First-principles data

Calculations on the point defect Bi_{S} (site 2 of 3) in Sr2SiS4 (P2_1/m, No. 11) (substituted fraction x = 1/16) with hybrid DFT (HSE06) yield a lattice constant a of 6.669 Å, a lattice constant b of 6.739 Å, a lattice constant c of 8.346 Å, a mean distance from the doped site to its nearest neighbour of 2.578 Å and a change in volume per atom of 3.570 %.

With DFT (r2SCAN), we obtain for the (111) Pd6Zn2B surface (Fm-3m, No. 225) (film 13.7 angstroms in thickness) a mean distance to the nearest neighbour of 2.196 Å, a distance between the film's outermost nuclei of 11.48 Å and a shortest distance between two atoms of 2.026 Å.

Calculations on Al3Ga3N5P (P1, No. 1) with B1WC yield a median energy of the optical transitions of 7.979 eV.

With hybrid DFT (HSE06), we obtain for the point defect Zr_{In} in CuInTe2 (I-42d, No. 122) (substituted fraction x = 1/10) (remark: doubtful) a calculated widest gap near the Fermi level of 0.695 eV and a largest spin moment on one atom of 0.637 μB. When undoped CuInTe2 (I-42d) is measured, the band gap is 0.95 eV.

Calculations on the (001) Au6In3Sb2 surface (P2_1/c, No. 14) (film 9.8 angstroms in thickness) with DFT-PBEsol yield a mean distance to the nearest neighbour of 2.754 Å, a distance between the film's outermost nuclei of 8.688 Å and a shortest distance between two atoms of 2.704 Å.

With OFR2, we obtain for the point defect Va_{V}⁰ in VPdS2 (P-6m2, No. 187) (pure-element reservoirs, 36-atom supercell) (remark: doubtful: it includes the strain energy of another functional's geometry) a formation energy of 4.24 eV.

With DFT (LDA), we obtain for six-layer hexagonal BaRuO3 (remark: doubtful: it includes the strain energy of another functional's geometry) a formation energy of -2.31 eV/atom.

With DD-r²SCANH, we obtain for the point defect Ba_{K} in CsKCdPb (Ama2, No. 40) (dopant: Ba, 25%) (remark: doubtful) a net spin moment of the cell of 0.250 μB and a largest spin moment on one atom of 0.010 μB.

Calculations on a slab cut parallel to the (110) plane of GaSnBi (thickness ~12 Å, Al replacing the outermost Ga atoms) with hybrid DFT (HSE06) (remark: doubtful) yield a work function of 4.08 eV.

Calculations on Ti2MoAl (P4/mmm, No. 123) with MS-B86bl yield a density of states within about 0.4 eV of the Fermi level of 0.691 states/eV per atom.

With sX-LDA, we obtain for SrAl2Ge2O8 (P-3, No. 147) a calculated smallest direct gap of 5.578 eV.

Calculations on PbTi2O5 (Pmmn, No. 59) with DFT-PBEsol yield a calculated widest gap near the Fermi level of 2.370 eV and a calculated gap between filled and empty levels of 2.370 eV.

Calculations on the point defect Zn_{Mg} (site 1 of 5) in Mg12In3Bi (P4/mmm, No. 123) (substituted fraction x = 1/24) with DFT (LDA) (remark: doubtful) yield a density of states within about 0.4 eV of the Fermi level of 0.360 states/eV per atom.

With hybrid DFT (HSE06), we obtain for the point defect Zn_{Mg} (next to 4 Pt and 4 Rh) in Mg3RhPt2 (P-3m1, No. 164) (substituted fraction x = 1/24) a density of states within about 0.4 eV of the Fermi level of 0.176 states/eV per atom.

Calculations on a (110) film of Pb3SnSe4 (about 12 Å thick ({100} on the underlying cubic axes)) with hybrid DFT (HSE06) yield an electron affinity of 3.21 eV.

With SevenNet-l3i5 (machine-learned potential), we obtain for ordered In0.8Ga0.2As0.2Sb0.8 (I-4m2, No. 119) a volume of 33.7 Å³/atom.

With DFT (LDA), we obtain for the (110) Y5Cu4Al surface (P4/mmm, No. 123) (film 9.7 angstroms in thickness) a work function of 3.54 eV.

Calculations on the point defect v_{C}⁰ (site 5 of 6) in Nb3WSi2C6 (P3m1, No. 156) (36-atom host supercell) with DFT (r2SCAN) yield a mean outward shift of the defect site's first shell of neighbours of -0.168 Å and a largest shift of a host atom of 0.458 Å.

With HSE03, we obtain for the point defect v_{Ag}⁰ in Au9Ag2Sn (P4/mmm, No. 123) (24-atom host supercell) a density of states within about 0.4 eV of the Fermi level of 0.300 states/eV per atom.

Calculations on the (001) Pb2SnS3 surface (Pmmn, No. 59) (film 11.8 angstroms in thickness) with DFT (r2SCAN) yield an electron affinity of 2.93 eV.

With r²SCAN+D3(BJ), we obtain for ordered Zr0.5Ti0.5SnSe4 (P2, No. 3) a volume of 25.4 Å³/atom.

Calculations on the (110) Mn4FePtNi4 surface (P4/m, No. 83) (film 18.8 angstroms in thickness) with DFT (r2SCAN) yield a surface energy of 1.93 J/m2.

With r²SCAN+D3(BJ)-ATM+SOC, we obtain for TaMoSe4 (Pm, No. 6) a density of states within about 0.2 eV of the Fermi level of 0.478 states/eV per atom.

With MS-PBEl, we obtain for the (10-11) 4H hexagonal Ag surface (film 6.6 angstroms in thickness) a calculated band gap of 0.00 eV. Experiment gives bulk Ag (Fm-3m) a band gap of 0 eV (a metal, no gap).

Calculations on an isolated sheet of TeO3 (C2/m, No. 12) (1-layer) with TASK yield a calculated smallest direct gap of 4.336 eV.

Calculations on V8AlGa3 (Immm) with PET-MAD-S 1.6 (machine-learned potential) yield a transverse speed of sound in a polycrystal of 3.085 km/s and an elastic Debye temperature of 428.8 K.

Calculations on SrZnRhSn2 (P4/nmm) with MACE-MPA-0 (machine-learned potential) yield an elastic constant C44 of 18.97 GPa, a Poisson's ratio (Hill average) of 0.363, a longitudinal speed of sound in a polycrystal of 3.417 km/s, a transverse speed of sound in a polycrystal of 1.586 km/s and an elastic Debye temperature of 185.0 K.

With DFT-PBEsol, we obtain for the (11-20) TiCo2P2 surface (P-3m1, No. 164) (film 7.2 angstroms in thickness) a density of states within about 0.2 eV of the Fermi level of 1.046 states/eV per atom.

With DFT-PBEsol, we obtain for the (010) surface of V3Mo (Immm) (12.8 Å film) a work function of 4.82 eV.

With DFT-PBEsol, we obtain for MgPtAgGa (F-43m, No. 216) a formation energy of -0.47 eV/atom.

Calculations on Cs2In3 (I4/mmm, No. 139) with DFT-PBEsol yield a lattice constant a of 6.933 Å, a lattice constant c of 16.28 Å, a density of 5.181 g/cm³, a mean distance to the nearest neighbour of 3.256 Å and a mean distance from Cs to its 12 nearest neighbours of 4.103 Å. As measured, it has a = 6.91, c = 16.512 Å (diffraction).

With SevenNet-l3i5 (machine-learned potential), we obtain for the (010) LuBiO4 surface (C2/c, No. 15) (film 5.5 angstroms in thickness) a surface energy of 1.18 J/m2.